Simulation summary

compound; symmetry; system; functional; remark; formation enthalpy [eV per atom]; measured
ordered Hf₀.₈Zr₀.₂C; R3̄m; -; LDA; doubtful: it includes the strain energy of another functional's geometry; -1.0; -
LaB₂C₂; P4/mbm; -; GGA-PBEsol; -; -0.5; -
ordered Cd₀.₇₅Hg₀.₂₅S₀.₂₅Te₀.₇₅; P3m1; -; PBEsol+D3(BJ); doubtful: it includes the strain energy of another functional's geometry; -0.3; -
ZrHf₂Se₄Te₂; C2/m; 2D sheet, 1L; vdW-DF-cx; doubtful: it includes the strain energy of another functional's geometry; -1.1; -
Al₃CuNi; P3m1; -; GGA-PBEsol; -; -0.4; -
BiAgSCl₂; Cmcm; -; GGA-PBEsol; -; -0.7; -
ordered GeS₀.₅Te₀.₅; Cm; -; GGA-PBE; -; -0.1; -
1T'-MoTe₂; -; 2D sheet, 1L; PET-MAD-S 1.6 (machine-learned potential); doubtful: it includes the strain energy of another functional's geometry; -0.3; -
ordered K₀.₅Na₀.₅Y₂CuS₄; Amm2; -; PET-OMAD-S (machine-learned potential); -; -1.7; -
AlVMnB₂; C2/m; -; MACE-MPA-0 (machine-learned potential); -; -0.6; -
SnZrS₄; C2/m; 2D sheet, 1L; PET-OMat-S (machine-learned potential); doubtful: it includes the strain energy of another functional's geometry; -0.9; -
D022 Al₃Ti; -; -; LDA; -; -0.4; formation enthalpy = -148 kJ/mol (at 298 K, by direct reaction calorimetry)
ordered Mg₀.₂₅Cd₀.₅Hg₀.₂₅Te; Cm; -; RPBE; doubtful: it includes the strain energy of another functional's geometry; -0.5; -
NiCoSi₂; P2₁; -; revPBE; doubtful: it includes the strain energy of another functional's geometry; -0.5; -
WGeSi; C2/m; -; GGA-PBE; doubtful: it includes the strain energy of another functional's geometry; -0.1; -
PtZrS₂Se₂; Pm; -; LDA; doubtful: it includes the strain energy of another functional's geometry; -0.9; -
WP; P6̄m2; -; GGA-PBEsol; -; -0.5; -
TiNbO4; Imm2; -; MACE-MPA-0 (machine-learned potential); -; -2.9; -
GaIn₅As₂P₄; P1; -; PET-OMat-S (machine-learned potential); -; -0.2; -
ordered Bi₂S₁.₅Se₁.₅; Pm; -; LDA; doubtful: it includes the strain energy of another functional's geometry; -0.4; -
Mo₃S₄Se₂; Cm; 2D sheet, 1L; LDA; doubtful: it includes the strain energy of another functional's geometry; -0.9; -
ordered Sc₀.₄In₀.₂Al₀.₄N; C2/m; -; PET-OMAD-S (machine-learned potential); -; -1.3; -
ordered Sb₂Se₀.₅S₂.₅; Cm; -; PBE+D3; -; -0.3; -
HfTa4C5; C2/m; -; AM05; doubtful: it includes the strain energy of another functional's geometry; -0.8; -